DFT results

Task: estimate the HSE06 hybrid DFT result for Mg2ZnTe3O12 in P-31m.
Answer: V/N 11.1 Å³ per atom

Task: estimate the r2SCAN+rVV10 result for NaBaBi(BO3)2 in R-3.
Answer: net spin moment 0.00 Bohr magnetons per atom

Q: What does r2SCAN meta-GGA give for the (101) surface plane of NaBaPd in Pnma?
A: The surface energy σ is 0.43 J/m².

Task: estimate the r2SCAN meta-GGA result for the (111) surface plane of niobium iron antimonide half-Heusler (without spin polarization) (remark: may be polar).
Answer: surface energy σ 2.06 J/m²

Q: What does r2SCAN meta-GGA give for CoIr2Pt2Al4 in I4/mmm?
A: The enthalpy of formation is -0.88 eV/atom.

Task: estimate the HSE06+D3 result for WPO5F in P21/c.
Answer: V/N 13.5 Å³ per atom

Task: estimate the r2SCAN meta-GGA result for RbTh2(AsO4)3 in C2/c.
Answer: crystal density 6.03 g/cm³, energy above the lowest-energy combination of other phases -42 meV per atom and E_coh per atom 5.52 eV/atom

Task: estimate the r2SCAN meta-GGA result for Hf5AgSn3 in P63/mcm.
Answer: V/N 21.0 Å³ per atom

Q: What does HSE06+D3 give for Cu2InAlTe4 in I-42m?
A: The V/N is 27.6 Å³ per atom.

Q: What does r2SCAN meta-GGA give for Pb3Hf2O10 in Pca21?
A: The crystal density is 9.64 g/cm³, the energy above the lowest-energy combination of other phases is 18 meV per atom and the E_coh per atom is 5.39 eV/atom.

Q: What does r2SCAN meta-GGA give for Nd6ThSe8 in Fm-3m?
A: The modulus of rigidity (G) is 35 GPa and the tensile modulus is 89 GPa.

Task: estimate the HSE06 hybrid DFT result for wurtzite boron nitride.
Answer: calculated minimum direct band gap 9.95 eV
In the lab, BN (hexagonal (h-BN), P63/mmc) shows a smallest direct gap of 6.4 eV (film, 300 K, photocurrent spectroscopy).

Q: What does r2SCAN+rVV10 give for the (011) surface plane of CdThSe3 in Cmcm?
A: The surface energy σ is 0.70 J/m².

Task: estimate the r2SCAN meta-GGA result for Co2Ni5Si in P4/mmm.
Answer: crystal density 8.64 g/cm³, energy above the lowest-energy combination of other phases 36 meV per atom, E_coh per atom 4.87 eV/atom and Fermi-level density of states 0.61 per eV per atom

Q: What does r2SCAN+rVV10 give for Ba3ScSb3 in Cmce?
A: The net spin moment is 0.00 Bohr magnetons per atom.

Q: What does r2SCAN meta-GGA give for the (10-13) surface plane of Ni3Ga2Al in P6/mmm (without spin polarization)?
A: The workfunction is 4.58 eV.

Task: estimate the r2SCAN meta-GGA result for cherepanovite (rhodium monoarsenide).
Answer: B_0 172 GPa

Q: What does r2SCAN+D4 give for V2AsTe3I in P3m1?
A: The V/N is 27.2 Å³ per atom.

Q: What does r2SCAN meta-GGA give for Dy6Ni16Al7 in Fm-3m?
A: The enthalpy of formation is -0.57 eV/atom.

Q: What does r2SCAN meta-GGA give for BaSc4Ir3Cu in P4/nmm?
A: The net spin moment is 0.00 Bohr magnetons per atom.

Q: What does r2SCAN meta-GGA give for Ba5LaZn2Ta4O18 in P3?
A: The enthalpy of formation is -3.08 eV/atom.

Q: What does HSE06 hybrid DFT give for Ac2Th2O7 in Fd-3m?
A: The calculated electronic band gap is 3.85 eV.

Q: What does r2SCAN+U+rVV10 give for MgV2F12 in R-3?
A: The modulus of rigidity (G) is 19 GPa and the tensile modulus is 46 GPa.

Q: What does r2SCAN+rVV10 give for NH4In4I5 in P-4?
A: The enthalpy of formation is -0.48 eV/atom.